r²SCAN+rVV10 gives ZrS4 (space group #65) a volume of 19.8 Å³/atom.
Measurements on ZnSe (F-43m) find a volume of 22.55 Å³/atom (diffraction). HSE06 hybrid DFT gives zinc-blende ZnSe (space group F-43m) a volume of 23.2 Å³/atom.